IrBiS (P2_13) was studied in hybrid DFT (HSE06), where its density ρ equals 12.38 g/cc, its avg. NN distance r_NN equals 2.503 Å, its lattice parameter a equals 6.149 Å and its average distance from S to its 4 nearest neighbors equals 2.490 Å. As measured, IrBiS (P213) has a density of 12.41 g/cm³ (pyrite type, 298 K, ordered, X-ray density) and a = 6.143 Å.
Within DFT (r2SCAN), MnCr3Co4Ge4 (C2/m) is found to have a density ρ of 8.068 g/cc, an avg. NN distance r_NN of 2.444 Å, a lattice parameter a of 12.77 Å, a b of 4.051 Å, a c-axis length of 7.025 Å and a lattice angle β of the conventional cell of 123.4 °.
Within DFT-PBEsol, Cs2SnF6 (P-3m1) is found to have a density ρ of 4.831 g/cc, an avg. NN distance r_NN of 2.238 Å, a lattice parameter a of 6.284 Å, a c-axis length of 5.010 Å and an average distance from Cs to its 12 nearest neighbors of 3.180 Å.
Al7GaN4P4 (P1) was studied in hybrid DFT (HSE06), where its density ρ equals 3.081 g/cc, its avg. NN distance r_NN equals 2.021 Å, its lattice parameter a equals 5.978 Å, its b equals 6.936 Å, its c-axis length equals 6.979 Å and its average Ga nearest-neighbor distance equals 1.973 Å.
Within hybrid DFT (HSE06), Cu4Si2Te3Se3 (P1) is found to have a density ρ of 5.467 g/cc, an avg. NN distance r_NN of 2.388 Å, a lattice parameter a of 6.943 Å, a b of 7.028 Å, a c-axis length of 7.015 Å and an average distance from Se to its 4 nearest neighbors of 2.416 Å.
Within DFT-PBEsol, La3Ni4InGa (Cm) is found to have a density ρ of 7.786 g/cc, an avg. NN distance r_NN of 2.590 Å, a lattice parameter a of 10.10 Å, a b of 4.240 Å, a c-axis length of 8.392 Å and a lattice angle β of the conventional cell of 96.95 °.
Within DFT (r2SCAN), Pd4Hg3 (Immm) is found to have a density ρ of 14.23 g/cc, an avg. NN distance r_NN of 2.814 Å, a lattice parameter a of 3.051 Å, a b of 3.706 Å, a c-axis length of 21.21 Å and an average distance from Hg to its 12 nearest neighbors of 2.912 Å.
V4Cu3Ni (Fmm2) was studied in DFT (r2SCAN), where its density ρ equals 7.759 g/cc, its avg. NN distance r_NN equals 2.447 Å, its lattice parameter a equals 4.902 Å, its b equals 8.448 Å, its c-axis length equals 9.367 Å and its average distance from Ni to its 12 nearest neighbors equals 2.578 Å.